Measurements on Cu2HgSnSe4 (I-42m) find a band gap of 0.17 eV (stannite, 300 K, direct). According to HSE06, stannite Cu2HgSnSe4 has a computed Eg (direct) of 0.309 eV.
According to PBE, AsNbO4 in Cmcm, No. 63 (on the lattice of AsVO4) has a computed energy band gap of 0.39 eV.
According to LDA, Pb3HfTi2O9 in Cmmm, No. 65 (at 2 GPa) has a unit-cell edge length a of 5.566 Å, a lattice parameter b of 16.69 Å, a c lattice constant of 3.962 Å, a ρ_calc of 9.379 g/cm3, an average nearest-neighbour interatomic distance of 2.072 Å and a shortest center-to-vertex distance in the Hf coordination polyhedron of 1.981 Å.
At the PBEsol level, RbLiMgF4 in P4/mmm, No. 123 (at 4 GPa) shows a unit-cell edge length a of 3.818 Å, a c lattice constant of 6.540 Å, a ρ_calc of 3.357 g/cm3, an average nearest-neighbour interatomic distance of 2.069 Å, a shortest center-to-vertex distance in the Li coordination polyhedron of 1.909 Å and a longest Li–X distance (X = first-shell neighbor) of 1.909 Å.
According to rigid-ion Morse (force field), TiSi2O6 in C2, No. 5 (+1% biaxial strain in the (100) plane) has a volume of 14.6 Å^3/atom.
At the PBE level, Sc5GaN6 in C2/m, No. 12 shows a computed energy band gap of 0.36 eV.
According to PBE, PtBiSb in R3 has a volume of 25.5 Å^3/atom.
Measurements on TiO2 (I41/amd) find an electronic permittivity of 6.25 (anatase, at 600 nm), a refractive index of 2.6 (anatase, at 589 nm, single listed index) and a size of the birefringence of 0.073 (anatase, at 589 nm). At the PBEsol level, anatase (TiO2) shows a frequency of the lowest Γ-point optical mode (negative values denote imaginary frequencies) of 139.3 cm-1, an orientationally averaged electronic relative permittivity εr,∞ of 6.716, an orientationally averaged refractive index in the long-wavelength limit of 2.591 and a birefringence n∥ − n⊥ relative to the optic axis of -0.113.
At the PBEsol level, HfSi5N8 in F-43m, No. 216 shows a unit-cell edge length a of 8.001 Å, a ρ_calc of 5.589 g/cm3 and an average nearest-neighbour interatomic distance of 1.859 Å.
At the PBEsol level, K4AlTaCl12 in R-3m (+2.4% biaxial strain in the (10-10) plane) shows a hole conductivity effective mass (directional harmonic mean) of 2.043 m₀, a total energy per atom referenced to zero strain of 0.162 meV atom⁻¹ and an average in-plane stress (tensile positive) of 0.384 GPa.
Experimentally, unstrained BP (F-43m) has a static permittivity of 11. According to PBE+D3(BJ), zinc-blende BP (-1% uniaxial strain along [111]) has an εs of 9.3.
In the lab, In0.25Ga0.75N (alloy, wurtzite, P63mc) shows a band gap of 2.71 eV (film, spectroscopic ellipsometry). At the PBEsol level, InGa3N4 in P3m1 (-2% uniaxial strain along [0001]) shows a computed energy band gap of 0.83 eV.